Calculated properties

| formula | space group | case | experiment | method | calculated band gap [eV] |
|---|---|---|---|---|---|
| Al3C | R-3m | - | - | LDA (VWN) | 0.00 |
| PbSi$_3$ (lead silicide) | C2/m | using the GeSi$_3$ cell parameters | - | PBEsol | 0.00 |
| Sn$_6$SiO$_8$ | F$\bar{4}$3m | at a pressure of 7.5 GPa | - | PBEsol | 0.52 |
| CdGaAlSSe$_3$ | P1 | +1% (001) biaxial strain | - | AM05 | 1.89 |
| YPt5 | F-43m | - | - | r2SCAN+SOC | 0.00 |
| BaGeSb | P-6m2 | on the lattice of BaGeAs | - | PBEsol | 0.00 |
| KIn$_2$ClBr$_2$ | I4/mmm | - | - | HSE06 | 2.38 |
| Ba$_4$PN | P2/m | - | - | optB86b-vdW | 0.00 |
| CZGS | I$\bar{4}$ | using the Cu$_2$ZnSnS$_4$ cell parameters | unstrained Cu2ZnGeS4 (I-4): band gap = 2.25 eV (single crystal, spectroscopic ellipsometry at room temperature) | HSE06 | 1.64 |
| intermetallic GaZn$_5$ | P$\bar{3}$m1 | - | - | LDA | 0.00 |
| InGaBSb$_3$ | Cc | - | - | HSE06 | 0.91 |
| In3GaN2As2 | Cm | +1% biaxial strain in the (010) plane, other dimensions held | - | GAM | 0.00 |
| intermetallic LaNi$_2$Ag$_3$ | P6/mmm | - | - | HSE03+SOC | 0.00 |
| hexagonal molybdenum phosphide | - | shear strain of +1.2% between the [11$\bar{2}$0] and [0001] directions | unstrained MoP (P-6m2): band gap = 0 eV (a metal, no gap) | optB88-vdW | 0.00 |
| ordered Mo$_{0.5}$W$_{2.5}$Pt | C2/m | - | - | HSEsol | 0.00 |
| w-BN | P63mc | -2.4% uniaxial strain along [11-20] | unstrained BN (hexagonal, P63/mmc): band gap = 6.4 eV (approximate) | LDA | 4.76 |
| BaCaBi2O4I2 | Amm2 | +3% biaxial strain in the (001) plane, other dimensions held | - | HSEsol | 3.56 |
| CsTlHfF$_6$ (cesium thallium hafnium fluoride) | P312 | - | - | HSE06 | 6.29 |
| Ta$_2$MoN$_3$ (tantalum molybdenum nitride) | R32 | ε_[0001] = -1%, uniaxial | - | rev-vdW-DF2 | 0.00 |
| intermetallic MnAu$_4$ | I4/m | - | - | LDA (VWN) | 0.00 |
| Ca2Rh3Cd | R-3m | - | - | r2SCAN | 0.00 |
| CaCdSn$_2$O$_6$ (calcium cadmium tin oxide) | Imm2 | - | - | HSEsol+SOC | 3.07 |
| ordered InAs$_{0.4}$Sb$_{0.6}$ | R3m | -0.75% (11$\bar{2}$0) biaxial strain | unstrained InAs0.4Sb0.6 (alloy, F-43m): optical gap = 0.1 eV (298 K, approximate composition of gap minimum; may be raised by Moss-Burstein shift, optical absorption) | PBEsol | 0.00 |
| TiMnRhGe (titanium manganese rhodium germanide) | F$\bar{4}$3m | - | - | HSE06 | 1.03 |
| intermetallic SrCu$_2$Sn$_2$ | C2/m | ε_[001] = +1%, uniaxial | - | HSE06 | 0.00 |
| intermetallic Pt$_3$Au$_6$ZnHg$_2$ | Cmm2 | - | - | HSE06 | 0.00 |
| Hf$_4$AuC$_2$S | P$\bar{6}$m2 | - | - | BEEF-vdW | 0.00 |
| SrCaTi$_2$SnO$_8$ | Cm | - | - | SCAN0 | 5.74 |
| cesium magnesium iodide | P6$_3$/mmc | - | band gap = 4.8 eV (CsNiCl3 type, approximate value) | B3LYP | 4.75 |
| ordered Zn$_{0.5}$Cd$_{0.25}$Hg$_{0.25}$S$_{0.75}$Se$_{0.25}$ | Amm2 | +0.75% (100) biaxial strain | - | ωB97X | 5.96 |
| chalcopyrite cadmium tin arsenide | - | - | band gap = 0.26 eV | r2SCAN+rVV10 | 0.00 |
| Sc$_6$ZnGeN$_8$ | P$\bar{4}$2m | - | - | Hartree-Fock | 9.81 |